Within GGA-PBEsol, YInAl2O6 (R32) is found to have a volume of 10 Å³/atom.
Nb4AsP3 (Pmm2) was studied in DFT-LDA, where its density of states within about 0.2 eV of the Fermi level equals 0.157 states/eV per atom.
In₄TeSe₂S (P3m1, no. 156) was studied in PBE+D3(BJ), where its volume equals 30 Å³/atom.
Ge₃S₄Se₂ (P3̄m1, no. 164) was studied in rVV10, where its volume equals 22 Å³/atom.
Within GGA-PBEsol, Hf2Ag (I4/mmm) is found to have a density of 12.97 g/cm³, a mean distance to the nearest neighbour of 2.969 Å, a lattice constant a of 3.174 Å, a lattice constant c of 11.81 Å and a mean distance from the Hf site to its 12 nearest neighbours of 3.054 Å.
Li4ScNbN4 (P2/m) was studied in GGA-PBEsol, where its lattice constant a equals 5.387 Å, its lattice constant b equals 3.169 Å, its lattice constant c equals 5.496 Å, its density equals 3.924 g/cm³, its mean distance to the nearest neighbour equals 2.027 Å and its β of the conventional cell equals 90.25 °.
Within PBE0, ZnTe (F-43m) is found to have a calculated smallest direct gap of 3.088 eV. Experimentally, it has a band gap of 2.39 eV (2 K).
Within HSE06@PBE, Si2GeO6 (C2) (+1.6% biaxial strain in the (010) plane, other dimensions held) is found to have a calculated smallest direct gap of 6.568 eV.
Within GGA-PBEsol, L10 CoPd (NM calculation) (remark: doubtful: it includes the strain energy of another functional's geometry) is found to have an energy relative to the ferromagnetic start of 364.7 meV per Co atom.
Within PBE+D3(BJ), SiC (P3m1, no. 156) (+3% biaxial strain parallel to (101̄0), zero out-of-plane strain) is found to have a hole mass (harmonic mean over directions) of 0.573 m_e. Measurements on unstrained SiC (α, P63mc) find a hole mass of 1 m_e (weighted average).
Within r²SCAN, CdP2 (P21/c) is found to have a mean distance from the Cd site to its 4 nearest neighbours of 2.587 Å.
Within GGA-PBE, Ba₃Ti₂SnO₉ (Cmmm, no. 65) (-3% biaxial strain parallel to (001), zero out-of-plane strain) is found to have a mean distance to the nearest neighbour of 2.128 Å, a shortest distance from Ti to its first shell of neighbours of 1.930 Å and a longest distance from Ti to its first shell of neighbours of 2.044 Å.
CdMg₅O₆ (Cm, no. 8) was studied in GGA-PBEsol, where its density equals 3.639 g/cm³, its mean distance to the nearest neighbour equals 1.988 Å, its lattice constant a equals 11.93 Å, its lattice constant b equals 3.324 Å, its lattice constant c equals 7.802 Å and its β of the conventional cell equals 103.2 °.
Within PET-OMat-S (machine-learned potential), ordered Hf₀.₅Zr₀.₅O₂ (P4̄m2, no. 115) (sheared by +3.6% between the [001] and [110] axes) is found to have an energy relative to the unstrained cell of 0.598 meV/atom and a shear stress of 0.487 GPa.
Within GGA-PBEsol, W4Mo3 (C2/m) (+0.75% uniaxial strain along [001]) is found to have a volume of 16 Å³/atom.
Within MACE-MPA-0 (machine-learned potential), NiAl₃ (Cmmm, no. 65) is found to have a volume of 14 Å³/atom.